Calculated properties

| Formula | Space group | System | Functional | Result | measured |
|---|---|---|---|---|---|
| Ta-V compound TaV5 | P-3m1, #164 | - | PET-MAD-S 1.6 (machine-learned potential) | lowest zone-center optical phonon frequency (negative if imaginary) 141.3 1/cm | - |
| indium gallium aluminum phosphide (In2GaAlP4) | Pm, #6 | uniaxial strain ε = -2% along [010] | GFN1-xTB (tight binding) | lowest zone-center optical phonon frequency (negative if imaginary) 42.85 1/cm | - |
| zirconium oxide (ZrO2) | Pnma, #62 | - | PET-OMat-S+D3(BJ) (machine-learned potential) | average volume per atom 11.8 Å3/atom | ZrO2 (P21/c): volume 11.72 Å³/atom (diffraction) |
| InGaSSe | P6_3mc, #186 | - | MACE-MPA-0+D3(BJ) (machine-learned potential) | bulk modulus B 29 GPa | - |
| SnMgSe2 | P63mc | - | mBJ | calculated VBM–CBM gap 1.54 eV | - |
| half-Heusler YPdSb | - | (001) plane strained biaxially by -2.4% | MS1 | calculated smallest valence-to-conduction band gap at the same k-point 1.083 eV | - |
| Hg4STeSe2 | Cm, #8 | - | DFT-r2SCAN | enthalpy of formation -0.21 eV per atom | - |
| Hf-Nb-In-Al compound HfNbInAl | P4mm, #99 | - | TM | average volume per atom 18.6 Å3/atom | - |